## NbInSr2O6 [Fm-3m]
r2SCANh results
cell volume per atom: 13.5 Å³ per atom
measured: NbInSr2O6 (P21/c): volume 13.36 Å³/atom (diffraction)

## NbKO3 [Amm2]
DFT (r2SCAN) results
cell volume per atom: 13.0 Å³ per atom
measured: volume 12.94 Å³/atom (diffraction)